## AgW4 [I4/mmm, tetragonal], Au-for-Ag substitution (Au_Ag), 1 of 5 replaced
DFT-PBEsol results
lattice parameter along the a axis: 3.225 Å
c: 15.37 Å
average bond length at the dopant site (14 nearest neighbors): 2.960 Å
volume change per atom: 0.076 %

## ordered Sn0.25Si0.75 [R3m, rhombohedral], As-for-Sn substitution (As_Sn), dopant: As, 14.3%
DFT-r2SCAN results
lattice parameter along the a axis: 4.006 Å
c: 19.84 Å
average bond length at the dopant site (4 nearest neighbors): 2.426 Å
volume change per atom: -2.183 %

## BaSb2O6 [P-31m]
DFT-PBEsol results
lattice parameter along the a axis: 5.335 Å
c: 5.750 Å
experimental value: a = 5.304, c = 5.76 Å (294 K, diffraction)

## Al5Ni2 [R-3m, rhombohedral]
DFT-PBEsol results
lattice parameter along the a axis: 2.814 Å
c: 42.62 Å

## GaInPt [F-43m, cubic], Al-for-Ga substitution (Al_Ga), 1 of 8 replaced
DFT-PBE results
lattice parameter along the a axis: 6.264 Å
average bond length at the dopant site (4 nearest neighbors): 2.682 Å
volume change per atom: -0.229 %

## O3SrTi [Pm, monoclinic], Bi-for-Ti substitution (Bi_Ti), 1 of 6 replaced
DFT-PBEsol results
lattice parameter along the a axis: 3.929 Å
b lattice parameter: 3.948 Å
c: 4.048 Å
average bond length at the dopant site (6 nearest neighbors): 2.148 Å
volume change per atom: 6.370 %

## rock salt ClNa
DFT-PBEsol results
lattice parameter along the a axis: 5.595 Å
experimental value: a = 5.64 Å (cubic)

## EuSe [Fm-3m, cubic]
DFT-PBEsol results
lattice parameter along the a axis: 5.961 Å
D_calc: 7.242 g cm⁻³
avg. NN distance r_NN: 2.980 Å
average distance between Se and its 6 nearest neighbours: 2.980 Å
experimental value: a = 6.191 Å, density = 6.45 g/cm³ (halite)

## 15R-CSi [R3m, rhombohedral], N-for-C substitution (N_C) (site 2 of 5), 1 of 20 replaced
DFT-PBE results
lattice parameter along the a axis: 3.091 Å
c: 37.85 Å
average bond length at the dopant site (4 nearest neighbors): 1.930 Å
volume change per atom: -0.471 %

## N-phase NaNbO3, Mo-for-Nb substitution (Mo_Nb), 1 of 6 replaced
DFT-PBE results
lattice parameter along the a axis: 5.527 Å
c: 13.73 Å
average bond length at the dopant site (3 nearest neighbors): 1.895 Å
volume change per atom: -1.335 %

## Lu2HgCd [I4/mmm]
DFT-PBE results
lattice parameter along the a axis: 5.179 Å
c: 7.338 Å
D_calc: 11.19 g cm⁻³
avg. NN distance r_NN: 3.173 Å
average distance between Lu and its 8 nearest neighbours: 3.173 Å

## Al3Ga2InP6 [Cm, monoclinic]
DFT-PBEsol results
lattice parameter along the a axis: 20.30 Å
b lattice parameter: 3.909 Å
c: 6.765 Å
D_calc: 3.416 g cm⁻³
avg. NN distance r_NN: 2.371 Å
angle between the a and c axes of the conventional cell: 109.3 degrees

## TiZrS3Se [P3m1]
rev-vdW-DF2 results
lattice parameter along the a axis: 3.559 Å
c: 11.67 Å

## Ba2O3Zn [C2/c, monoclinic]
DFT-PBEsol results
lattice parameter along the a axis: 5.807 Å
b lattice parameter: 11.28 Å
c: 12.46 Å
D_calc: 6.326 g cm⁻³
avg. NN distance r_NN: 2.196 Å
angle between the a and c axes of the conventional cell: 93.51 degrees
experimental value: a = 5.833, b = 11.376, c = 12.585 Å (cell quoted from Z. Anorg. Allg. Chem. 612, on the paper's own axes)

## GaAlO3 [R32], F substituting for O (site 2 of 2), 8.33% F
DFT-r2SCAN results
lattice parameter along the a axis: 4.968 Å
c: 13.36 Å
average bond length at the dopant site (4 nearest neighbors): 2.116 Å
volume change per atom: 4.328 %

## ordered Cd0.5Hg0.5S0.5Te0.5 [Pmm2, orthorhombic]
DFT-PBE results
lattice parameter along the a axis: 4.465 Å
b lattice parameter: 4.474 Å
c: 12.49 Å